Computed values

Within DFT (PBEsol), Ba4Pd2CuAuP4 [Imm2, orthorhombic] is found to have an average volume per atom of 24 Å³ per atom.

hcp gold (uniaxial [11-20] strain of -0.5%) was studied in hybrid DFT (HSE06), where its average volume per atom equals 18 Å³ per atom. Experimentally, unstrained Au (P63/mmc) has a volume of 17.77 Å³/atom (diffraction).

Within PET-OMAD-S (machine-learned potential), ordered In0.6Ga0.4P0.8Sb0.2 [Cm, monoclinic] is found to have an average volume per atom of 25 Å³ per atom.

Within DFT (PBEsol), Al4BNP4 [R3m, rhombohedral] is found to have an average volume per atom of 16 Å³ per atom.

Within PET-OMAD-S (machine-learned potential), Y2ScInN4 [I4/mmm] (at 6 GPa) is found to have an average volume per atom of 13 Å³ per atom.

Within hybrid DFT (HSE06), the bismuth aluminum oxide BiAlO3 [Cm, monoclinic] is found to have an average volume per atom of 12 Å³ per atom.

ordered Hg0.8Cd0.2S [I-4m2, tetragonal] was studied in PET-OMAD-S (machine-learned potential), where its average volume per atom equals 25 Å³ per atom.

the zirconium zinc nitride Zr2ZnN [C2/m, monoclinic] was studied in DFT (PBEsol), where its average volume per atom equals 16 Å³ per atom.

Within PET-MAD-S 1.6 (machine-learned potential), AlInGaBAs4 [Pm, monoclinic] is found to have an average volume per atom of 22 Å³ per atom.

Within DFT (PBEsol), the Sr-In compound Sr3In4 [Immm, orthorhombic] (remark: doubtful: it relaxed to a cell whose proportions differ from the given one's by over 8%) is found to have an average volume per atom of 31 Å³ per atom.

PtB (platinum monoboride) [I4_1/amd, tetragonal] was studied in DFT (PBEsol), where its average volume per atom equals 11 Å³ per atom. In the lab, PtB (P63/mmc) shows a volume of 9.91 Å³/atom (diffraction).

the strontium magnesium bismuth antimonide Sr2Mg4Bi3Sb [Amm2, orthorhombic] was studied in Hartree-Fock, where its average volume per atom equals 34 Å³ per atom.

Within PET-OMat-S (machine-learned potential), the barium rhodium cobalt phosphide BaRhCoP2 [I-4m2, tetragonal] is found to have an average volume per atom of 19 Å³ per atom.

SiO2 (silicon dioxide) [Ibam, orthorhombic] (biaxially strained by -3.6% in the (010) plane) was studied in DFT (PBEsol), where its average volume per atom equals 13 Å³ per atom. In the lab, unstrained SiO2 (P3221) shows a volume of 12.55 Å³/atom (diffraction).

ordered In0.75Ga0.25P0.75As0.25 [Pmm2, orthorhombic] was studied in DFT (r2SCAN), where its average volume per atom equals 25 Å³ per atom.

ordered LiCdBr0.5Cl2.5 [P1, triclinic] was studied in r2SCAN+rVV10, where its average volume per atom equals 22 Å³ per atom.